First-principles data

## orthorhombic LaO₄Ta
GGA-PBEsol results
ρ: 7.875 g/cc
mean distance to the closest neighbouring atom: 2.018 Å
a-axis lattice constant: 3.941 Å
unit cell dimension b: 14.66 Å
unit-cell edge length c: 5.602 Å
d_min(Ta–any atom): 1.902 Å
experiment: a = 3.948, b = 14.688, c = 5.679 Å (diffraction, on the paper's own axes)

## PdY₃Zn₂ (P4/mmm), -2.4% uniaxial strain along [001]
r²SCAN results
V/N: 22.0 A^3/atom